crystal  symmetry  case  theory  remark  result  experimental value
Ga$_2$SSi  I-42d  -  TM  -  calculated bandgap energy 1.41 eV  -
Bi$_2$CsKO$_4$  C2  -  DFT-r2SCAN  -  electron effective mass m* 0.79 m₀  -
Ag$_2$AsO$_8$PSr$_2$  Amm2  +1% uniaxial strain along [010]  PET-MAD-S 1.6 (machine-learned potential)  -  cell volume per atom 14.7 Å^3/atom  -
CdGaInSe$_2$Te$_2$  C2  at 3 GPa  DFT-r2SCAN  -  length of lattice vector a 8.358 Å; cell parameter along the b axis 11.19 Å; c-axis length 5.993 Å; crystallographic density D$_x$ 5.801 g/cm³; average nearest-neighbor distance ⟨d$_{NN}$⟩ 2.522 Å; distance from gallium to the closest atom in its first coordination shell 2.415 Å  -
fluorite-type AuIn$_2$  -  -  DFT-HSE06  -  cell volume per atom 23.8 Å^3/atom  volume 22.91 Å³/atom (diffraction)
FeSi-type AlPt  -  +0.8% biaxial strain in the (111) plane  DFT-PBEsol  -  frequency of the lowest Γ-point optical mode (negative values denote imaginary frequencies) 95.85 cm-1  -
As$_2$La$_2$O$_2$PdZn  P-4m2  -  DFT-PBEsol  -  average DOS within approximately ±0.2 eV of the Fermi level 0.440 states/eV per atom; Voigt–Reuss–Hill shear modulus 35.19 GPa; Young's modulus (Voigt–Reuss–Hill average) 92.67 GPa; C11 156.1 GPa; C12 49.46 GPa; C13 69.73 GPa  -
LaO$_8$Ta$_2$Y  P2  -2.4% biaxial strain in the (001) plane  r²SCAN+D3(BJ)  -  mean electronic dielectric constant ε$_∞$ 4.369; directionally averaged long-wavelength refractive index 2.090  -
In4SbPBi2  I-4  -  DFT-PBEsol  -  K$_0$ 43 GPa  -
In3AlN3As  Pmm2  -  DFT-HSE06  without LO-TO splitting  highest optical phonon frequency at Γ 567 cm-1  -
La2SnPbO2  P4mm  -  HISS  -  calculated bandgap energy 0.00 eV  -
Al$_5$Mo$_3$  Fmm2  on the lattice of Ti3Al5  DFT-r2SCAN  -  average nearest-neighbor distance ⟨d$_{NN}$⟩ 2.771 Å; avg. NN distance at the Mo site (12 neighbors) 2.837 Å  -
CsCl-type GaRu  -  -  DFT-r2SCAN  -  ω$_{max}$(Γ) of the simulation cell 262.9 cm-1; Hill-averaged Poisson ratio 0.301; isotropic aggregate V$_P$ 5.915 km/s; v$_t$ (polycrystal) 3.156 km/s; elastic Debye temperature θ$_D$ 440.7 K  -
InO$_8$ScW$_2$  P-3m1  at 8 GPa  CAM-B3LYP  -  calculated bandgap energy 6.07 eV  -
PSbY$_2$  P4/mmm  -  DFT-PBEsol  -  average DOS within approximately ±0.2 eV of the Fermi level 0.112 states/eV per atom  -
AgCu  Pm-3m  -  DFT-PBEsol  -  cell volume per atom 14.0 Å^3/atom  -